Calculated properties

## FeHoO$_{3}$ [No. 62]
PBEsol results
remark: in its own antiferromagnetic order; 4f moments left out
magnetic moment: 0.0 Bohr magnetons per atom
measured: saturation moment per atom 0.0082 μB (orthoferrite, in a saturating field, weak ferromagnetic moment of canted antiferromagnet)

## Heusler GaVNi$_{2}$
revTPSS results
magnetic moment: 0.0 Bohr magnetons per atom

## Mn7SiO12 [I41/acd]
LDA results
magnetic moment: 0.2 Bohr magnetons per atom

## Heusler SnNiCu$_{2}$
LDA results
magnetic moment: 0.0 Bohr magnetons per atom

## CuSiO$_{3}$·H$_{2}$O [No. 148]
SCAN results
magnetic moment: 0.0 Bohr magnetons per atom

## GdPt2 [Fd-3m]
PBE+D3 results
remark: in its own antiferromagnetic order
magnetic moment: 0.0 Bohr magnetons per atom
measured: net moment 2.33 μB/atom (roughly, by magnetic measurements)

## Mn3Si [Fm-3m]
PBE+D3 results
remark: in its own antiferromagnetic order
magnetic moment: 0.0 Bohr magnetons per atom

## GaMo4S8 [F-43m]
PBE results
magnetic moment: 0.1 Bohr magnetons per atom

## Mn$_{2}$ZnO$_{4}$ [No. 141]
vdW-DF2 results
remark: in its own antiferromagnetic order
magnetic moment: 0.0 Bohr magnetons per atom

## C15 Laves phase Ir$_{2}$Ce
r²SCAN-L results
magnetic moment: 0.0 Bohr magnetons per atom

## C40 TaSi2 [P6422]
HSEsol results
magnetic moment: 0.0 Bohr magnetons per atom

## body-centered cubic Mo
vdW-DF3-opt2 results
magnetic moment: 0.0 Bohr magnetons per atom

## spinel Cr$_{2}$HgS$_{4}$
optB86b-vdW results
magnetic moment: 0.9 Bohr magnetons per atom
measured: saturation moment per atom 0.757 μB (spinel, 4 K)

## B20 CoSi [No. 198]
B3LYP results
magnetic moment: 0.0 Bohr magnetons per atom

## Heusler Mn2VGa [Fm-3m]
r²SCAN0 results
magnetic moment: 1.3 Bohr magnetons per atom
measured: saturation moment per atom 0.45 μB (polycrystal, 5 K, SQUID VSM magnetisation)

## cubic Laves phase Rh$_{2}$Sm
vdW-DF-cx results
remark: 4f moments left out
magnetic moment: 0.0 Bohr magnetons per atom
measured: saturation moment per atom 0.177 μB (cubic Laves)

## scacchite (MnCl$_{2}$)
B3LYP results
remark: it relaxed far from the starting structure; in its own antiferromagnetic order
magnetic moment: 0.0 Bohr magnetons per atom

## Ru2VGe [Fm-3m]
BEEF-vdW results
magnetic moment: 0.2 Bohr magnetons per atom

## Ni2ZrAl [Fm-3m]
MS2 results
remark: in its own antiferromagnetic order
magnetic moment: 0.0 Bohr magnetons per atom

## green phase BaDy2CuO5
RPBE results
remark: in its own antiferromagnetic order; 4f moments left out
magnetic moment: 0.0 Bohr magnetons per atom

## Ce$_{2}$O$_{3}$ [No. 164]
r²SCAN0 results
remark: in its own antiferromagnetic order
magnetic moment: 0.0 Bohr magnetons per atom

## Fe$_{3}$Y [No. 166]
PBE results
magnetic moment: 1.3 Bohr magnetons per atom
measured: net moment 1.22 μB/atom (at a low temperature)

## AuEuSb [No. 194]
PBEsol results
magnetic moment: 2.3 Bohr magnetons per atom
measured: saturation moment per atom 2.273 μB (single crystal, in a saturating field, in the basal plane, Isothermal magnetization at 2 K)

## EuK$_{2}$SiSe$_{5}$ [No. 14]
r²SCAN+D3 results
magnetic moment: 0.8 Bohr magnetons per atom